Computed values

In the lab, bulk Na3PS4 (P-421c) shows a band gap of 4.05 eV (powder, UV-vis diffuse reflectance). We ran PBE+D3(BJ) on the (001) surface of Na3PS4 in I-43m (10.4 Å film) and found that its theoretical smallest direct gap is 2.511 eV.
We ran DFT (PBEsol) on a neutral Mg-on-Ti antisite (site 1 of 2) in MgNiTi2O6 in R3 (40-atom cell) and found that its average outward displacement of the defect's nearest neighbors is 0.105 Å and its largest displacement of a host atom is 0.168 Å.
When orthorhombic CoRuNi₃Si₁₀ in Imm2 is calculated with DFT-LDA, the ΔH_f is -0.50 eV/atom.
We ran PET-OMat-S (machine-learned potential) on the neutral In vacancy (V(In)) (site 2 of 3) in rhombohedral ordered In₁.₅Ga₀.₅O₃ in R3 (40-atom supercell, referenced to the pure elements) and found that its defect formation enthalpy ΔH_f is 8.08 eV.
When a neutral Ga-on-Al antisite (Ga(Al)) (site 2 of 2) in rhombohedral ordered In₀.₅Ga₀.₅AlSe₃ in R3 (supercell size: 40 atoms) is calculated with DFT (PBE), the average outward displacement of the defect's nearest neighbors is 0.036 Å and the largest displacement of a host atom is 0.047 Å.
We ran r2SCAN meta-GGA on a neutral Al-on-Sc antisite (next to 4 Al and 8 Pd) in Sc2Pd3Al3 in P-4m2 (32-atom cell, from the pure elements) (remark: doubtful: it includes the strain energy of another functional's geometry) and found that its defect formation enthalpy ΔH_f is 0.22 eV.
When monoclinic ordered Ga₀.₅Al₀.₅As₀.₅Sb₀.₅ in Cm is calculated with DFT-LDA, the directionally averaged hole effective mass (harmonic mean) is 0.080 m0.
We ran MACE-MPA-0+D3(BJ) (machine-learned potential) on a neutral I-on-Bi antisite (I(Bi)) in demicheleite-(I) (bismuth sulfide iodide) in Pnma (24-atom supercell, referenced to the pure elements) and found that its defect formation enthalpy ΔH_f is 2.44 eV.
As measured, undoped AlN (zincblende, F-43m) has a band gap of 5.34 eV. We ran HSE03 on In substituting for Al in AlN in F-43m (1 in 27) and found that its theoretical width of the largest electronic gap close to E_F is 4.175 eV and its theoretical energy separation between the highest filled and lowest empty states is 4.175 eV.
We ran DFT (PBEsol) on the (112̄0) face of rhombohedral Hf₄C₃N in R3̄m (t_film = 8.1 Å) and found that its mean nearest-neighbour (NN) spacing is 2.198 Å, its slab thickness between the outermost nuclei is 6.448 Å and its shortest nearest-neighbor distance is 2.153 Å.
We ran DFT (PBE) on the (110) face of hafnon (hafnium orthosilicate) (t_film = 9.4 Å) and found that its EA is 3.45 eV.
We ran MACE-MPA-0 (machine-learned potential) on orthorhombic Ti₂HfCN₂ in Immm and found that its ΔH_f is -1.52 eV/atom.
When MnCoFe4O8 in F-43m is calculated with PBE+U (remark: doubtful: it includes the strain energy of another functional's geometry), the alloy formation enthalpy from the Fd3̄m parent compounds CoFe₂O₄ and MnFe₂O₄ is 30.25 meV atom⁻¹.
We ran revPBE on the (101̄0) face of hexagonal dihafnium sulfide in P6₃/mmc (t_film = 5.9 Å) and found that its mean density of states in a window of roughly ±0.2 eV centred on E_F is 1.212 states/eV per atom.
When the (010) surface of PtPdSi2 in Pmn21 (5.5 Å film) is calculated with r2SCAN meta-GGA (remark: doubtful), the mean density of states in a window of roughly ±0.2 eV centred on E_F is 0.568 states/eV per atom.
When the (010) face of calcium acetylide-II in C2/c (t_film = 6.1 Å) is calculated with DFT (PBEsol), the E_surf is 0.96 J/m².